Q: What does the RPA on formation and cohesion (on r²SCAN's orbitals) give for chalcopyrite copper gallium sulfide (space group I-42d)?
A: The RPA cohesive energy is 3.60 eV atom⁻¹ and the RPA formation energy is -0.74 eV atom⁻¹.

In experiments on CuI (F-43m), the cohesive energy is 2.65 eV per atom and the formation enthalpy is -0.351 eV/atom (298.15 K).
Task: estimate the the RPA on formation and cohesion (on r²SCAN's orbitals) result for gamma-CuI (space group F-43m).
Answer: RPA cohesive energy 2.54 eV atom⁻¹ and RPA formation energy -0.325 eV atom⁻¹

Q: What does the RPA on formation and cohesion (on r²SCAN's orbitals) give for spinel cadmium indate (space group Fd-3m)?
A: The RPA cohesive energy is 3.97 eV atom⁻¹.

Q: What does the RPA on formation and cohesion (on r²SCAN's orbitals) give for cubic Sc3In (space group Pm-3m)?
A: The RPA cohesive energy is 3.83 eV atom⁻¹.

Q: What does the RPA on formation and cohesion (on r²SCAN's orbitals) give for tetragonal Li2Sr3Sc2O5S2 (space group I4/mmm)?
A: The RPA cohesive energy is 5.31 eV atom⁻¹ and the RPA formation energy is -2.95 eV atom⁻¹.

When FePt (P4/mmm) is measured, the formation enthalpy is -45.9 kJ/mol (give or take 0.02).
Task: estimate the the RPA on formation and cohesion (on r²SCAN's orbitals) result for L10 FePt (space group P4/mmm).
Answer: RPA cohesive energy 5.26 eV atom⁻¹ and RPA formation energy -0.358 eV atom⁻¹

Task: estimate the the RPA on formation and cohesion (on r²SCAN's orbitals) result for BaCuSF (space group P4/nmm).
Answer: RPA cohesive energy 4.42 eV atom⁻¹ and RPA formation energy -2.289 eV atom⁻¹

Task: estimate the the RPA on formation and cohesion (on r²SCAN's orbitals) result for tetragonal Sr5Si2Bi (space group I4/mcm).
Answer: RPA cohesive energy 3.05 eV atom⁻¹ and RPA formation energy -0.66 eV atom⁻¹

Q: What does the RPA on formation and cohesion (on r²SCAN's orbitals) give for hexagonal Pt3In2 (space group P63/mmc)?
A: The RPA cohesive energy is 4.89 eV atom⁻¹.

Q: What does the RPA on formation and cohesion (on r²SCAN's orbitals) give for orthorhombic Mg2InPN4 (space group Pmn21)?
A: The RPA cohesive energy is 4.24 eV atom⁻¹.

Q: What does the RPA on formation and cohesion (on r²SCAN's orbitals) give for C5H11PN2F4 (space group P-1)?
A: The RPA cohesive energy is 3.97 eV atom⁻¹ and the RPA formation energy is -0.62 eV atom⁻¹.

In experiments on NaBr (Fm-3m), the formation enthalpy is -361 kJ/mol (compiled standard enthalpy). In experiments on NaBr (NaCl type, Fm-3m), the cohesive energy is 3 eV per atom.
Task: estimate the the RPA on formation and cohesion (on r²SCAN's orbitals) result for hexagonal NaBr (sodium bromide) (space group P63/mmc).
Answer: RPA cohesive energy 2.90 eV atom⁻¹ and RPA formation energy -1.81 eV atom⁻¹

Q: What does the RPA on formation and cohesion (on r²SCAN's orbitals) give for monoclinic Pd3Au7 (space group C2/m)?
A: The RPA cohesive energy is 3.46 eV atom⁻¹ and the RPA formation energy is -0.09 eV atom⁻¹.

Task: estimate the the RPA on formation and cohesion (on r²SCAN's orbitals) result for BaSrSiO4 (space group P21/m).
Answer: RPA cohesive energy 5.78 eV atom⁻¹ and RPA formation energy -3.27 eV atom⁻¹

Task: estimate the the RPA on formation and cohesion (on r²SCAN's orbitals) result for double perovskite Ca2ScTaO6.
Answer: RPA cohesive energy 6.47 eV atom⁻¹ and RPA formation energy -3.49 eV atom⁻¹

Task: estimate the the RPA on formation and cohesion (on r²SCAN's orbitals) result for tetragonal SrS2 (strontium disulfide) (space group I4/mcm).
Answer: RPA cohesive energy 4.00 eV atom⁻¹ and RPA formation energy -1.66 eV atom⁻¹

Q: What does the RPA on formation and cohesion (on r²SCAN's orbitals) give for MgSnF6 (space group R-3)?
A: The RPA cohesive energy is 4.24 eV atom⁻¹.

Q: What does the RPA on formation and cohesion (on r²SCAN's orbitals) give for monoclinic AsSe2 (space group C2)?
A: The RPA cohesive energy is 2.63 eV atom⁻¹.

Q: What does the RPA on formation and cohesion (on r²SCAN's orbitals) give for Mg2Rh (space group I4/mmm)?
A: The RPA cohesive energy is 3.19 eV atom⁻¹ and the RPA formation energy is -0.395 eV atom⁻¹.

In experiments on PbO2 (P42/mnm), the cohesive energy is 970.7 kJ/mol (standard enthalpy of atomisation at 298 K) and the formation enthalpy is -277.4 kJ/mol (plattnerite, 298.15 K).
Q: What does the RPA on formation and cohesion (on r²SCAN's orbitals) give for beta-PbO2 (space group P42/mnm)?
A: The RPA cohesive energy is 3.58 eV atom⁻¹ and the RPA formation energy is -0.94 eV atom⁻¹.

Task: estimate the the RPA on formation and cohesion (on r²SCAN's orbitals) result for tetragonal Li6MoN4 (space group P42/nmc).
Answer: RPA cohesive energy 3.86 eV atom⁻¹ and RPA formation energy -0.764 eV atom⁻¹

In experiments on P (phase not stated), the cohesive energy is 332.2 kJ/mol (standard enthalpy of atomisation). In experiments on P (red), the formation enthalpy is -17.6 kJ/mol (298.15 K).
Task: estimate the the RPA on formation and cohesion (on r²SCAN's orbitals) result for white phosphorus (space group P-1).
Answer: RPA cohesive energy 3.17 eV atom⁻¹ and RPA formation energy 0.17 eV atom⁻¹

Task: estimate the the RPA on formation and cohesion (on r²SCAN's orbitals) result for PbFCl-type strontium fluorochloride.
Answer: RPA cohesive energy 4.72 eV atom⁻¹ and RPA formation energy -3.58 eV atom⁻¹

Q: What does the RPA on formation and cohesion (on r²SCAN's orbitals) give for reidite (zirconium silicate) (space group I41/a)?
A: The RPA cohesive energy is 6.72 eV atom⁻¹.